Calculated properties

formula	space group	case	method	remark	result	experimental value
ScInN2	P4/mmm	-	PBE	-	me* 0.09 mₑ	-
ordered MgS0.5Te0.5	P3m1	at p = 1.5 GPa	PBE	-	average volume per atom 27.4 Å³ per atom	-
Sn2CdSeTe2	P3m1	cell parameters taken from Sn2GeSeTe2	r2SCAN	-	nearest-neighbor distance averaged over all atoms 2.940 angstrom; mean bond length between the Cd site and its 6 nearest neighbours 3.017 angstrom	-
LaTaO4 (lanthanum orthotantalate)	C2/c	-	PET-OMAD-S (machine-learned potential)	-	K0 129 GPa	-
FeMnSSe	R3m	-	PBEsol	-	heat of formation -0.25 eV per atom	-
AsBiO4	Cmcm	-	r²SCAN+rVV10	-	calculated min. direct gap 2.599 eV	-
ordered Mg0.6Cd0.4O	Immm	-	PBE	-	Hill shear modulus 71.15 GPa; VRH Young's modulus 182.0 GPa	-
Ca6HfO8	Fm-3m	-	PBEsol	-	lattice parameter a 9.486 angstrom; mass density 4.256 g/cc; nearest-neighbor distance averaged over all atoms 2.240 angstrom	-
hafnium tin sulfide HfSn3S8	R-3m	-	PBE	without LO-TO splitting	ω_max(Γ) 321 cm-1	-
GaAs (gallium monoarsenide)	P6_3/mmc	-	GFN1-xTB (tight binding)	-	average volume per atom 19.8 Å³ per atom	GaAs (F-43m): volume 22.59 Å³/atom (diffraction)
magnesium cadmium zinc oxide MgCdZnO3	Imm2	+3% uniaxial deformation along [100], cell otherwise fixed	AM05	-	calculated min. direct gap 0.763 eV	-
ordered InP0.5Sb0.5	P-4m2	-	PW91	-	calculated band gap 0.00 eV	-
scandium indium aluminum nitride ScInAlN3	Imm2	-	LDA	-	harmonic average of the effective mass of holes over crystal directions 0.525 mₑ	-
Al2Cu intermetallic	I4/mmm	at p = 3 GPa	PBEsol	-	average volume per atom 13.9 Å³ per atom	Al2Cu (I4/mcm) at ambient pressure: volume 14.96 Å³/atom (diffraction)
GeCr2O4	Fd-3m	-	PBE	not the ground state	total magnetic moment per atom 0.86 Bohr magnetons per atom	-
Ca2TiSnO6	Fm-3m	-	HSE06	-	calculated band gap 4.88 eV	-
CdSnP2	R3m	-1.5% uniaxial strain along [0001]	PBE	-	average volume per atom 26.7 Å³ per atom	-
Ge5Si7	P3m1	+1% uniaxial strain along [1-100]	PET-OMAD-S (machine-learned potential)	-	total energy per atom referenced to zero strain 0.843 meV per atom; stress along the uniaxial loading direction (positive for tension) 1.259 GPa	-
Mn3FePt12 intermetallic	P4/mmm	-	LDA	-	density of states within about 0.4 eV of the Fermi energy 0.903 states/eV per atom; spin polarisation in the vicinity of the Fermi level 13.61 %; max. atomic spin moment ms 3.565 μ_B	-
α-titanium	-	+2.25% uniaxial deformation along [0001], cell otherwise fixed	PET-OMAD-S (machine-learned potential)	-	minimum optical phonon frequency ω_min at the Γ point (imaginary modes negative) 125.6 cm-1	-
Mg3SSe2	I-4m2	-	PBEsol	-	heat of formation -1.28 eV per atom	-
HfSiC2	P3m1	+1% [0001] uniaxial strain	AM05	-	me* 0.35 mₑ	-
MnFe intermetallic	Pm-3m	-	PW91	doubtful: it includes the strain energy of another functional's geometry	heat of formation 0.15 eV per atom	-
Tl2O (dithallium oxide)	-	atomically thin sheet, strained -1.5% along both in-plane axes	r2SCAN	-	EA 3.86 eV	-
BiTeCl (bismuth tellurium chloride)	P6_3mc	-1% biaxial strain parallel to (0001)	HSE06@PBE	-	calculated band gap 1.80 eV	BiTeCl (P63mc): band gap 0.77 eV (an absorption edge that doping may raise slightly, at 5 K, by infrared transmission, on thin flakes)
face-centered cubic platinum	-	-	PBE	-	C44 65.51 GPa; Poisson's ratio (Voigt–Reuss–Hill average) 0.396; speed of sound (longitudinal, polycrystalline) 3.954 km/s; transverse sound velocity vt of the polycrystalline aggregate 1.639 km/s; Debye temperature from elastic constants 220.9 K	C44 76.5 GPa (fcc), Poisson's ratio 0.39 (fcc, 293 K), longitudinal speed of sound 3.96 km/s (polycrystal, 293 K), transverse speed of sound 1730 m/s, or 1.73 km/s (293 K), Debye temperature 240 K (calorimetric, low-temperature limit)
ordered In0.75Ga0.125Al0.125N	P3m1	-1.5% [0001] uniaxial strain	PET-OMat-S (machine-learned potential)	-	average volume per atom 14.6 Å³ per atom	-
ordered In0.5Ga0.5S0.5Se0.5	R3m	-1.5% [11-20] uniaxial strain	PBE+D3(BJ)	-	average volume per atom 25.1 Å³ per atom	-
HgZnSeTe	R3m	+1.2% biaxial strain in the (0001) plane	PET-OMAD-S+D3(BJ) (machine-learned potential)	-	minimum optical phonon frequency ω_min at the Γ point (imaginary modes negative) 25.06 cm-1	-
silver lithium chloride AgLiCl2	R-3m	+0.5% [0001] uniaxial strain	MACE-MPA-0+D3(BJ) (machine-learned potential)	-	minimum optical phonon frequency ω_min at the Γ point (imaginary modes negative) 71.21 cm-1	-
ordered Cd0.5Zn0.5Se	R3m	+3% (0001) biaxial strain, out-of-plane dimension fixed	LDA	-	calculated min. direct gap 0.415 eV	unstrained Cd0.5Zn0.5Se (alloy, F-43m): band gap 2.1 eV (experimental value quoted from Adachi's 2009 compilation)
WTi3Si4	Pmm2	-	BLYP	doubtful: it includes the strain energy of another functional's geometry	heat of formation -0.14 eV per atom	-